Calculated properties

| Compound | Space group | System | measured | Functional | Remark | Result |
|---|---|---|---|---|---|---|
| SnSe2 (tin(IV) selenide) | I-42d, #122 | - | SnSe2 (P-3m1): smallest direct gap 1.62 eV (optical measurement) | HSE06 | - | calculated Eg (direct) 2.00 eV |
| Mg15Te4Se11 | P21 | (10-1) surface | - | r2SCAN | - | IP 6.18 eV |
| Li4SrSi2S2 | P-3m1 | - | - | r2SCAN | - | bulk modulus B0 47 GPa |
| Mn2BiTlO6 | R3, #146 | - | - | r²SCAN+rVV10 | - | shear elastic modulus 31 GPa; Young's modulus of elasticity 75 GPa |
| 2H-barium manganite | P63/mmc, #194 | - | - | a learned potential, on slabs that it relaxed and DFT didn't | - | mean surface energy γ of the equilibrium morphology (slabs relaxed by ML force field, not by DFT) 0.94 J/m²; Wulff area fraction of the main facet family from slabs relaxed with a machine-learning potential but not with DFT 61 %; Wulff shape flatness (MLIP-relaxed slabs, no DFT relaxation) 1; equilibrium crystal shape (ECS) elongation from MLFF-relaxed slabs without DFT relaxation 1.79; Wulff shape sphericity (MLIP-relaxed slabs, no DFT relaxation) 0.89 |
| Mo3MgF20 | C2/m, #12 | - | - | r²SCAN+U+rVV10 | - | shear elastic modulus 6 GPa; Young's modulus of elasticity 17 GPa |
| Fe2MoO6 | P42/mnm | - | - | r²SCAN+U | - | largest atomic magnetic moment 3.96 μ_B; μ0M 0.00 T; energy advantage of parallel spin alignment over the best alternative arrangement -100 meV per magnetic atom |
| Ba6Ca6MgC13O39(10-11) surface | R3, #146 | - | - | r2SCAN | may be polar | E_surf 0.68 J/m² |